| Compound | Symmetry | Method | Result | expt. |
|---|---|---|---|---|
| AgCuPd₆ | P4/mmm, #123 | DFT-r2SCAN | magnetic moment per atom 0.07 μB/atom | - |
| Rh₂YGe₂ | I4/mmm, #139 | DFT-r2SCAN | V_zz(Y) -3.24 ×10²¹ V/m²; η of the EFG at Y 0.00; V_zz(Rh) -1.88 ×10²¹ V/m²; η of the EFG at Rh 0.00; V_zz(Ge) 3.79 ×10²¹ V/m²; η of the EFG at Ge 0.00 | - |
| La₆SbTe₅ | C2/m, #12 | r²SCAN+rVV10 | ρλ product along the least favorable axis 18.1 ×10⁻¹⁶ Ω m² | - |
| C9H3F5O2 | P-1 | r²SCAN+rVV10 | n-type DOS effective mass 7.3 m_e; effective density of states in the conduction band at 300 K 4.9e+20 cm⁻³; gap to the next-higher conduction band 0.10 eV; hole eff. mass 3.4 m_e; m_h* (DOS) 4.1 m_e; effective DOS N_v (T = 300 K) 2.1e+20 cm⁻³ | - |
| Rh₅V | Cmmm, #65 | DFT-r2SCAN | plasma energy 5.48 eV; r.m.s. Fermi speed 4.66 ×10⁵ m/s; bulk resistivity × electron mean free path 8.33 ×10⁻¹⁶ Ω m²; smallest principal plasma frequency 4.56 eV; max. plasma freq. 6.08 eV; electrical resistivity times electron mean free path (ρ·λ) for transport along the best axis 6.82 ×10⁻¹⁶ Ω m² | - |
| ordered Rb₁.₅K₀.₅O | C2/m, #12 | r²SCAN+rVV10 shifted to the HSE06 gap | lowest photon energy with direct absorption coefficient α_dir ≥ 1 μm⁻¹ 3.54 eV; calculated offset of the absorption onset above the band gap 0.69 eV; lowest photon energy with direct absorption coefficient α_dir ≥ 10 μm⁻¹ 3.98 eV; optical absorption coefficient for vertical transitions at a wavelength of 589 nm 0.00 per μm; maximum theoretical PV efficiency for a 0.5-micrometer-thick absorber (direct absorption only) 0.9 % | - |
| V₆Ge₂B | P-62m, #189 | DFT-r2SCAN | average Bader volume of V 11.0 Å3; average Bader volume of Ge 18.9 Å3; average Bader volume of B 11.1 Å3 | - |
| Ni₂USiC | Cmcm, #63 | DFT-r2SCAN | average Bader volume of U 17.7 Å3; average Bader volume of Ni 12.0 Å3; average Bader volume of Si 13.0 Å3; average Bader volume of C 10.7 Å3 | - |
| SnPd₃Sr₂ | R-3m, #166 | DFT-r2SCAN | Bader partial charge averaged over Sr sites 1.32 e; Bader partial charge averaged over Pd sites -0.81 e; Bader partial charge averaged over Sn sites -0.20 e | - |
| fergusonite yttrium niobate | C2/c, #15 | GW (G₀W₀@r²SCAN) | calculated band gap 5.76 eV | band gap 4.4 eV (transmittance) |
| double perovskite Sr2NiTeO6 | C2/m | DFT-HSE06 | calculated band gap 3.82 eV | optical gap 3.71 eV (from a Tauc plot for direct transitions, at 298 K, by diffuse reflectance, on a powder) |
| LiSn(NH2)3 | P21/c | r²SCAN+rVV10 | CB effective mass m_n* within the layers 0.75 m_e; n-type DOS effective mass 1.3 m_e; effective density of states in the conduction band at 300 K 3.7e+19 cm⁻³; gap to the next-higher conduction band 0.47 eV; hole eff. mass 3.1 m_e; in-plane m_h* 4.2 m_e | - |
| InAg₂F₆ | P2₁/c, #14 | DFT-r2SCAN | Bader partial charge averaged over Ag sites 1.07 e; Bader partial charge averaged over In sites 2.17 e; Bader partial charge averaged over F sites -0.72 e | - |
| AgLiF₄ | C2/m, #12 | r²SCAN with spin–orbit coupling | SOC-induced valence-band spin splitting 0.00 meV; coefficient α of the SOC-induced valence-band spin splitting 0.00 eV Å; conduction-electron spin splitting 0.00 meV; conduction-band spin-splitting coefficient α 0.00 eV Å | - |
| Ga₂Mg₁₃ | P-1, #2 | DFT-r2SCAN | ρλ product along the least favorable axis 20.3 ×10⁻¹⁶ Ω m² | - |
| Sr2Pt4ZnGa3 | P-4m2 | DFT-r2SCAN | V_zz(Sr) -1.25 ×10²¹ V/m²; η of the EFG at Sr 0.83; size of the Sr NMR quadrupolar coupling C_Q 9.19 MHz; max. NQR freq. (Sr) 1.44 MHz; V_zz(Zn) 2.65 ×10²¹ V/m²; η of the EFG at Zn 0.00 | - |